LAK predicts that Cd4P2I3 in Pbca has an enthalpy of formation of -0.51 eV per atom. B3LYP predicts that NdN in Fm-3m has an enthalpy of formation of -1.49 eV per atom. Experiment gives it a formation enthalpy of -327 kJ/mol (rock salt). r2SCAN+U, with HSE06's ε∞ gives NiO in #225 (remark: with the DFT code's ε∞) a low-frequency dielectric constant of 11.4. In experiments on NiO (Fm-3m), the static permittivity is 11.75 (298 K). r2SCAN+D3 gives Ba2CuTeO6 in #12 (remark: with HSE06's ε∞) a NAC-corrected ω_max at Γ of 732 cm-1. RPBE gives wurtzite ZnS in #186 a low-frequency dielectric constant of 9.5. Experiment gives ZnS (F-43m) a static permittivity of 8.9 (300 K, oscillator fit to infrared reflectivity). PBEsol, Reuss's bound, as under hydrostatic pressure gives Ba2YCu3O7 in Pmmm a bulk modulus B0 of 128 GPa. Experimentally, Ba2YCu3O7 (Pmmm) has a bulk modulus of 103 GPa (oxygen-deficient O7-δ, high-pressure X-ray diffraction). HSEsol predicts that tetragonal TiRh has a lattice constant a of 2.904 Å and a length of lattice vector c of 3.379 Å. Measurements on it find a = 2.951, c = 3.354 Å (diffraction). r2SCAN+U+rVV10 with independent particles and r2SCAN+U+rVV10's gap gives Sr2CuO2Br2 in #139 (r2SCAN+U+rVV10 relaxed structure) an ion-clamped dielectric constant of 4.61. optB86b-vdW predicts that CdTe has a volume of 35.1 Å³ per atom. When it is measured, the volume is 34.01 Å³/atom (diffraction). rVV10 predicts that Rb2ZrF6 in #164 has an enthalpy of formation of -3.56 eV per atom. r2SCANh predicts that monoclinic NaSbS2 in C2/c has a volume of 24.4 Å³ per atom. Measurements on NaSbS2 (P-1) find a volume of 23.95 Å³/atom (diffraction). HSE06+D3 gives orthorhombic Ru2Si3 an enthalpy of formation of -0.89 eV per atom.